| Formula | Symmetry | Case | expt. | Theory | Remark | Result |
|---|---|---|---|---|---|---|
| PbGe2C | R3m | +1.6% biaxial strain in the (11-20) plane | - | LAK | - | electronic density of states near the Fermi level (within about 0.2 eV) 0.085 states/eV per atom |
| hexagonal AsMn | P63/mmc | - | saturation moment per atom 1.7 μB (hexagonal NiAs-type, single crystal, 0 K, magnetization) | GGA-PBEsol | - | total magnetic moment per atom 1.2 μB/atom |
| trigonal Ni2Pd | P-3m1 | - | - | GGA-PBEsol | - | cell volume per atom 12 Å³/atom |
| hexagonal AlN | P-6m2 | - | - | r2SCAN meta-GGA | - | ΔE relative to the ZB phase 868.8 meV/atom |
| Te2Ti | - | two-dimensional structure | - | GGA-PBE | - | work function φ 4.8 eV |
| rhombohedral NiRuSi2Zr2 | R-3m | - | - | GGA-PBEsol | - | electronic density of states near the Fermi level (within about 0.2 eV) 0.384 states/eV per atom |
| hexagonal AlInN2Ti4 | P-6m2 | - | - | PET-OMAD-S (machine-learned potential) | - | cell volume per atom 13 Å³/atom |
| MgZnO2 | Cm | -2% uniaxial strain along [100] | - | GGA-PBE | - | cell parameter a 11.63 angstrom; b 3.323 angstrom; lattice parameter c 7.777 angstrom; calculated density 4.150 g/cm^3; mean distance to the closest neighbouring atom 1.988 angstrom; minimum first-shell distance around Zn 1.985 angstrom |
| cubic AuSn2 | Fm-3m | - | - | GGA-PBEsol | doubtful | Fermi velocity averaged over the Fermi surface 9.654 10⁵ m/s |
| tetragonal Hf2O9Pb3Ti | P4/mmm | - | - | GGA-PBE | without LO-TO splitting | maximum zone-center phonon frequency (no LO-TO splitting) 729 cm^-1 |
| Si3Ge2Sn | P3m1 | +2.25% uniaxial strain along [1-100] | - | GGA-PBE | - | E(ε) − E(0) 3.761 meV/atom; uniaxial stress (tension positive) 2.378 GPa |
| thortveitite-type In2O7Si2 | - | +2.4% uniaxial deformation along [100], cell otherwise fixed | - | PET-OMat-S (machine-learned potential) | - | E(ε) − E(0) 5.288 meV/atom; uniaxial stress (tension positive) 5.522 GPa |
| CdZn2S3 | I-4m2 | - | - | PBE0@PBE | - | calculated minimum direct band gap 3.282 eV |
| Nb3N5 | Cmcm | - | - | GGA-PBE | - | harmonic mean of the directional hole effective masses 0.573 m_0 |
| trigonal C6SiTa5 | P31m | - | - | MACE-MPA-0 (machine-learned potential) | - | elastic constant C44 91.41 GPa; polycrystalline Poisson's ratio ν (Hill average) 0.365; aggregate compressional wave velocity V_P 5.186 km/s; aggregate shear-wave velocity V_S 2.390 km/s; θ_D^el 344.6 K |
| orthorhombic Ag2Sr | Imma | (001) in-plane biaxial strain of +1% | unstrained Ag2Sr (Imma): volume 25.57 Å³/atom (diffraction) | GGA-PBE | - | cell volume per atom 27 Å³/atom |
| rock-salt BiY | - | - | - | RPBE | - | cell volume per atom 33 Å³/atom |
| rhombohedral InN5Sc4 | R-3m | (10-10) in-plane biaxial strain of -0.75% | - | GGA-PBE | - | cell volume per atom 12 Å³/atom |
| cubic MgSc4Se8Zn | F-43m | (001) in-plane biaxial strain of -2% | - | GGA-PBEsol | - | calculated minimum direct band gap 0.362 eV |
| hexagonal HfMoN2 | P-6m2 | - | - | r2SCAN meta-GGA | - | electronic density of states near the Fermi level (within about 0.2 eV) 0.394 states/eV per atom; Fermi velocity averaged over the Fermi surface 4.520 10⁵ m/s |
| cubic AgSc2Sn | F-43m | lattice fixed to that of Li2AgSn | - | MACE-MPA-0 (machine-learned potential) | without LO-TO splitting | maximum zone-center phonon frequency (no LO-TO splitting) 237 cm^-1 |
| α-FeO4S | - | AFM, alternating (110) planes | FeO4S (CrVO4 type, Cmcm): ordered moment 4.1 μB (for Fe) | revPBE | - | maximum local spin moment 3.639 Bohr magnetons |
| monoclinic MoSi8W3 | P2/m | (010) in-plane biaxial strain of -3.6% | - | vdW-DF-cx | - | calculated bandgap 0.0 eV |
| zinc-blende CdSe | F-43m | - | - | r2SCAN meta-GGA | - | elastic constant C44 22.43 GPa |
| hexagonal BN | P-6m2 | +1.5% shear, axes [1-100] and [0001] | unstrained BN (hexagonal, AA' stacking, P63/mmc): highest zone-centre phonon 1367 cm⁻¹ (infrared spectroscopy) | GFN1-xTB (tight binding) | doubtful: differences from other cells or methods may come from unequal k-meshes, smearings or other settings; without LO-TO splitting | maximum zone-center phonon frequency (no LO-TO splitting) 1255 cm^-1 |
| In4Ga4SSe7 | P3m1 | -1.5% biaxial strain in the (0001) plane | - | PBEsol+D3 | - | calculated minimum direct band gap 0.738 eV |
| cubic diamond (C) | - | - | smallest direct gap 7.3 eV (diamond, 298 K) | SCAN | - | calculated minimum direct band gap 6.167 eV |
| rhombohedral C5Hf4Zr | R-3m | (0001) in-plane biaxial strain of +2% | - | GGA-PBEsol | - | calculated bandgap 0.0 eV |
| vacancy-ordered double perovskite Cl6Rb2Sn | Fm-3m | under uniaxial strain of +3% in the [110] direction | unstrained Cl6Rb2Sn (Fm-3m): refractive index 1.658 (at 589 nm) | r2SCAN meta-GGA | - | ε_∞ (isotropic average) 2.709; long-wavelength index of refraction (isotropic average) 1.646 |
| trigonal C4Ge4PbSi7 | P3m1 | - | - | GGA-PBE | doubtful: it includes the strain energy of another functional's geometry | ΔE_f 0.3 eV atom⁻¹ |
| tetragonal F4Ge | I4/mmm | - | F4Ge (I-43m): volume 16.50 Å³/atom (diffraction) | PET-MAD-S 1.6+D3(BJ) (machine-learned potential) | - | cell volume per atom 11 Å³/atom |
| orthorhombic AgLiP2Y | Pmmm | under uniaxial strain of -1% in the [010] direction | - | optB88-vdW | - | electronic density of states near the Fermi level (within about 0.2 eV) 0.396 states/eV per atom |